compound, symmetry, system, method, remark, result, measured
monoclinic Sn2MoHfS8, No. 12, at a pressure of 2 GPa, r2SCAN+SOC, -, average volume per atom 22 A^3/atom, -
Cr2NiAu3Pd2, Fmmm, -, SevenNet-0 (machine-learned potential), -, average volume per atom 16 A^3/atom, -
trigonal ZrTlLiF6, No. 149, biaxially strained by -1.5% in the (0001) plane, DFT-r2SCAN, -, unit-cell edge length a 5.333 Å; lattice parameter c 6.145 Å; volumetric mass density 4.569 g/cc; average nearest-neighbor distance ⟨dNN⟩ 2.102 Å; shortest F nearest-neighbour distance 2.014 Å; longest F–neighbour distance in the first coordination sphere 2.019 Å, -
tetragonal NiAl5, No. 123, -, EAM (force field), -, lowest zone-centre optic mode frequency (negative when imaginary) 82.05 cm⁻¹, -
tetragonal CuAu2Si, No. 123, -, vdW-DF3-opt1, -, E_form 0.1 eV atom⁻¹, -
ZnGeO3, Amm2, +0.8% uniaxial strain along [010], DFT-r2SCAN, -, unit-cell edge length a 3.002 Å; unit-cell parameter b 5.612 Å; lattice parameter c 8.442 Å; volumetric mass density 4.344 g/cc; average nearest-neighbor distance ⟨dNN⟩ 1.800 Å; shortest Ge nearest-neighbour distance 1.725 Å, -
tetragonal TiSrO3, -, +2% axial strain along [100] at fixed cross-section, PET-MAD-S 1.6 (machine-learned potential), -, strain-induced change in total energy 4.530 meV/atom; uniaxial stress σ (positive in tension) 6.001 GPa, -
hexagonal CdSrOTe, No. 186, -, HISS, -, calculated minimum direct band gap 2.414 eV; directional harmonic mean hole mass ⟨1/mh*⟩⁻¹ 0.347 m0; G_Hill 22.21 GPa; Hill Young's modulus EH 57.70 GPa; single-crystal elastic constant C11 84.75 GPa; single-crystal elastic constant C12 38.91 GPa, -
rhombohedral ZnCd2Ca2Te5, No. 160, -, DFT-r2SCAN, -, directional harmonic mean hole mass ⟨1/mh*⟩⁻¹ 0.434 m0, -
Hf5TiIn2, C222, -, PET-OMAD-S (machine-learned potential), -, transverse sound velocity vt of the polycrystalline aggregate 2.049 km s⁻¹; Debye characteristic temperature from elastic data 248.4 K, -
trigonal Zn5HgMg2S8, No. 156, -, DFT (LDA), doubtful: it includes the strain energy of another functional's geometry, E_form -0.9 eV atom⁻¹, -
tetragonal Zn2LaMg2, No. 139, biaxially strained by -2% in the (110) plane, SevenNet-l3i5 (machine-learned potential), -, strain-induced change in total energy 4.515 meV/atom; mean in-plane stress (negative in compression) -1.585 GPa, -
tetragonal Na3H2At, No. 139, biaxially strained by -2% in the (001) plane, HISS+SOC, -, calculated minimum direct band gap 4.492 eV, -
hexagonal PbCsCO3F, No. 187, biaxially strained by +1% in the (0001) plane, DFT-HSE06, without LO-TO splitting, maximum zone-center phonon frequency (no LO-TO splitting) 1461 cm⁻¹, unstrained PbCsCO3F (P-6m2): highest zone-centre phonon 1407 cm⁻¹ (vibrational spectroscopy)
monoclinic Al2NaS3I, No. 8, -, DFT-r2SCAN, without LO-TO splitting, maximum zone-center phonon frequency (no LO-TO splitting) 484 cm⁻¹, -
rhombohedral In4P3N, No. 160, -, PET-OMat-S (machine-learned potential), -, average volume per atom 24 A^3/atom, -
orthorhombic Al3InP3Sb, No. 25, -, DFT-HSE06, -, unit-cell edge length a 4.064 Å; unit-cell parameter b 4.065 Å; lattice parameter c 11.50 Å; volumetric mass density 3.588 g/cc; average nearest-neighbor distance ⟨dNN⟩ 2.449 Å; shortest Sb nearest-neighbour distance 2.607 Å, -
TaCu3, P4/mmm, -, SG4, -, E_form 0.1 eV atom⁻¹, -
hexagonal Sc2O3, No. 194, -, DFT-r2SCAN, -, average volume per atom 12 A^3/atom, Sc2O3 (Ia-3): volume 11.92 Å³/atom (diffraction)
monoclinic Sr2CN2ClBr, No. 8, -, rSCAN, -, electron effective mass 0.46 m0, -
trigonal MoTi3Ge2, No. 164, -, DFT-PBEsol, -, "single-crystal elastic constant C33 331.0 GPa; single-crystal elastic constant C44 37.16 GPa; ħω_p (directional average) 3.379 eV; ab-plane unscreened plasma frequency 2.908 eV; unscreened plasma frequency along c 4.164 eV; product of resistivity and electron mean free path, averaged over directions 13.15 10⁻¹⁶ Ω m²", -
monoclinic GaInSe2I2, No. 8, biaxially strained by -1.5% in the (010) plane, r2SCAN+D3(BJ), -, average volume per atom 33 A^3/atom, -
rhombohedral Bi2Te3, -, uniaxial [1-100] strain of -2.4%, r2SCAN+D3(BJ), -, lowest zone-centre optic mode frequency (negative when imaginary) 38.55 cm⁻¹, -
2H-WS2, P63/mmc, +1.12% shear strain between [11-20] and [0001], MACE-MPA-0+D3(BJ) (machine-learned potential), -, strain-induced change in total energy 0.107 meV/atom; σ_shear 0.175 GPa, -
cubic AlAsO4, No. 216, -, DFT-PBEsol, -, electron effective mass 0.51 m0, -
trigonal PtRbO6Br, No. 149, -, r2SCAN+D3(BJ)-ATM, without LO-TO splitting, maximum zone-center phonon frequency (no LO-TO splitting) 686 cm⁻¹, -
orthorhombic Al4Sb3Se, No. 25, -, DFT-r2SCAN, -, N(E) within ~0.2 eV of EF 0.232 states/eV per atom, -
hexagonal WVSe2Te2, No. 187, -, rVV10, -, average volume per atom 24 A^3/atom, -
orthorhombic Nb2V2CN3, No. 25, -, DFT-PBEsol, -, lowest zone-centre optic mode frequency (negative when imaginary) 154.8 cm⁻¹; electron-phonon coupling strength λ 0.273; average distance an electron travels between collisions at room temperature 5.126 nm, -
cubic RhIrZrMg, No. 216, -, DFT-PBEsol, -, Debye characteristic temperature from elastic data 336.4 K, -
tetragonal Al2CO, No. 122, uniaxial [100] strain of +2%, DFT-PBEsol, -, average volume per atom 11 A^3/atom, -
monoclinic AlHg2CuSeS3, No. 8, -, PET-OMAD-S (machine-learned potential), -, K0 67 GPa, -